Simulation summary

| Formula | Space group | Theory | Remark | Result | experimental value |
|---|---|---|---|---|---|
| VCa₃As₃ | Pnma | r2SCAN+rVV10 | - | maximum atomic magnetic moment μ_max 1.85 μ_B; μ_0M_s 0.14 T; modulus of the electron spin polarization P(EF) 100 %; E(lowest non-FM order) − E(FM) 21 meV per magnetic atom | - |
| Co₆O₁₂H₅ | P2₁/m | r2SCAN+U | - | maximum atomic magnetic moment μ_max 0.43 μ_B; μ_0M_s 0.00 T; E(lowest non-FM order) − E(FM) -3 meV per magnetic atom | - |
| Gd2Si2O7 | C2/m | DFT-r2SCAN | - | maximum atomic magnetic moment μ_max 6.86 μ_B; μ_0M_s 0.00 T; E(lowest non-FM order) − E(FM) -3 meV per magnetic atom | - |
| BaMnO3 | Pm-3m | DFT-HSE06 | the magnetic order is undecided | maximum atomic magnetic moment μ_max 2.60 μ_B; μ_0M_s 0.00 T | BaMnO3 (hexagonal, P63/mmc): ordered moment = 3 μB (for Mn, 1.8 K) |
| neodymium iridate | R3̄ | DFT-r2SCAN | 4f moments left out | maximum atomic magnetic moment μ_max 0.29 μ_B; μ_0M_s 0.00 T; E(lowest non-FM order) − E(FM) -17 meV per magnetic atom | Nd2Ir2O7 (pyrochlore, Fd-3m): ordered moment = 2.4 μB (powder, for Nd, neutron scattering) |
| GdLiSi₂N₄ | I4̄ | DFT-r2SCAN | the magnetic order is undecided | maximum atomic magnetic moment μ_max 6.88 μ_B; μ_0M_s 0.91 T; E(lowest non-FM order) − E(FM) 0.0 meV per magnetic atom | - |
| layered perovskite MoSr₂O₄ | I4/mmm | DFT-r2SCAN | - | maximum atomic magnetic moment μ_max 0.85 μ_B; μ_0M_s 0.00 T; modulus of the electron spin polarization P(EF) 0.00 %; E(lowest non-FM order) − E(FM) -72 meV per magnetic atom | - |
| Na11TlRh6F36 | P3 | DFT-r2SCAN | the magnetic order is undecided | maximum atomic magnetic moment μ_max 0.56 μ_B; μ_0M_s 0.03 T; E(lowest non-FM order) − E(FM) 0.0 meV per magnetic atom | - |
| Hg₄Ti₅ | P4/nmm | DFT-r2SCAN | - | maximum atomic magnetic moment μ_max 0.66 μ_B; μ_0M_s 0.00 T; modulus of the electron spin polarization P(EF) 0.00 %; E(lowest non-FM order) − E(FM) -10 meV per magnetic atom | - |
| SnMn₂N₃ | Cmc2₁ | DFT-r2SCAN | - | maximum atomic magnetic moment μ_max 3.47 μ_B; μ_0M_s 0.00 T; E(lowest non-FM order) − E(FM) -89 meV per magnetic atom | - |
| Ti₇UN₈ | Fm3̄m | DFT-r2SCAN | - | maximum atomic magnetic moment μ_max 0.35 μ_B; μ_0M_s 0.10 T; modulus of the electron spin polarization P(EF) 14 % | - |
| Mn₁₁Si₅ | Amm2 | DFT-r2SCAN | - | maximum atomic magnetic moment μ_max 3.50 μ_B; μ_0M_s 1.38 T; modulus of the electron spin polarization P(EF) 19 %; E(lowest non-FM order) − E(FM) -79.2 meV per magnetic atom | - |
| CoReYSi₂ | P4/nmm | DFT-r2SCAN | - | maximum atomic magnetic moment μ_max 0.64 μ_B; μ_0M_s 0.00 T; modulus of the electron spin polarization P(EF) 0.00 %; E(lowest non-FM order) − E(FM) -12 meV per magnetic atom | - |
| Yb2MgMnCo4Ni | Imma | DFT-r2SCAN | - | maximum atomic magnetic moment μ_max 3.46 μ_B; μ_0M_s 0.86 T; modulus of the electron spin polarization P(EF) 72 %; E(lowest non-FM order) − E(FM) 35 meV per magnetic atom | - |
| OsSn₇Si₁₆O₄₈ | P2 | DFT-r2SCAN | the magnetic order is undecided | maximum atomic magnetic moment μ_max 0.96 μ_B; μ_0M_s 0.03 T | - |
| Al₁₄Tl₃Mn₁₂ | P4/mmm | DFT-r2SCAN | - | maximum atomic magnetic moment μ_max 3.16 μ_B; μ_0M_s 0.00 T; modulus of the electron spin polarization P(EF) 0.00 %; E(lowest non-FM order) − E(FM) -37 meV per magnetic atom | - |
| Mn5Fe5Ga2 | C2/m | DFT-r2SCAN | - | maximum atomic magnetic moment μ_max 3.80 μ_B; μ_0M_s 1.66 T; modulus of the electron spin polarization P(EF) 42 %; E(lowest non-FM order) − E(FM) -32 meV per magnetic atom | - |
| VTiTe₄ | P2/m | r2SCAN+D4 | - | maximum atomic magnetic moment μ_max 1.70 μ_B; μ_0M_s 0.11 T; modulus of the electron spin polarization P(EF) 45 %; E(lowest non-FM order) − E(FM) 14 meV per magnetic atom | - |
| SrFeN2 | P-1 | r2SCAN+rVV10 | - | maximum atomic magnetic moment μ_max 2.74 μ_B; μ_0M_s 0.00 T; E(lowest non-FM order) − E(FM) -222 meV per magnetic atom | - |
| Ce₂Sr₂O₅ | Pbam | DFT-r2SCAN | the magnetic order is undecided | maximum atomic magnetic moment μ_max 0.91 μ_B; μ_0M_s 0.15 T; E(lowest non-FM order) − E(FM) 0.0 meV per magnetic atom | - |
| NaGdTi16Ge14O48 | R3 | r2SCAN+U+rVV10 | the magnetic order is undecided | maximum atomic magnetic moment μ_max 6.85 μ_B; μ_0M_s 0.08 T; E(lowest non-FM order) − E(FM) 0.0 meV per magnetic atom | - |
| ReTl₇P₈O₁₆F₁₆ | C2/m | r2SCAN+rVV10 | the magnetic order is undecided | maximum atomic magnetic moment μ_max 4.24 μ_B; μ_0M_s 0.09 T; E(lowest non-FM order) − E(FM) 0.0 meV per magnetic atom | - |
| BiCuF8 | P-1 | HSE06+D3 | the magnetic order is undecided | maximum atomic magnetic moment μ_max 1.30 μ_B; μ_0M_s 0.08 T; E(lowest non-FM order) − E(FM) 0.0 meV per magnetic atom | - |
| Mn3(PO4)2 | P21/c | DFT-HSE06 | - | maximum atomic magnetic moment μ_max 4.29 μ_B; μ_0M_s 0.00 T; E(lowest non-FM order) − E(FM) -19 meV per magnetic atom | - |
| AuPt₃ | P4/mmm | DFT-r2SCAN | the magnetic order is undecided | maximum atomic magnetic moment μ_max 0.35 μ_B; μ_0M_s 0.15 T; modulus of the electron spin polarization P(EF) 19 %; E(lowest non-FM order) − E(FM) 0.0 meV per magnetic atom | - |
| TaRu₂Ge | I4/mmm | DFT-r2SCAN | the magnetic order is undecided | maximum atomic magnetic moment μ_max 0.45 μ_B; μ_0M_s 0.18 T; modulus of the electron spin polarization P(EF) 84 %; E(lowest non-FM order) − E(FM) 0.0 meV per magnetic atom | - |
| Al₃MnNbSc | P6₃mc | DFT-r2SCAN | - | maximum atomic magnetic moment μ_max 3.39 μ_B; μ_0M_s 0.00 T; modulus of the electron spin polarization P(EF) 0.00 %; E(lowest non-FM order) − E(FM) -111 meV per magnetic atom | - |
| Mn₃Mg₂O₈ | R3̄m | r2SCAN+U | the magnetic order is undecided | maximum atomic magnetic moment μ_max 2.59 μ_B; μ_0M_s 0.76 T; E(lowest non-FM order) − E(FM) 0.0 meV per magnetic atom | - |
| MoSn₂Be₃Ag₆Te₁₁Cl | Cm | r2SCAN+rVV10 | the magnetic order is undecided | maximum atomic magnetic moment μ_max 2.14 μ_B; μ_0M_s 0.05 T; E(lowest non-FM order) − E(FM) -1 meV per magnetic atom | - |
| FeCu₃S₄ | I4̄2m | DFT-r2SCAN | - | maximum atomic magnetic moment μ_max 3.27 μ_B; μ_0M_s 0.25 T; modulus of the electron spin polarization P(EF) 79 %; E(lowest non-FM order) − E(FM) 112 meV per magnetic atom | - |
| OsCuO₄ | I4₁md | DFT-r2SCAN | the magnetic order is undecided | maximum atomic magnetic moment μ_max 0.24 μ_B; μ_0M_s 0.01 T; modulus of the electron spin polarization P(EF) 3 %; E(lowest non-FM order) − E(FM) 0.0 meV per magnetic atom | - |
| In₇MnCdAg₇Te₁₂Se₄ | P1 | r2SCAN+rVV10 | - | maximum atomic magnetic moment μ_max 4.30 μ_B; μ_0M_s 0.00 T; E(lowest non-FM order) − E(FM) -5 meV per magnetic atom | - |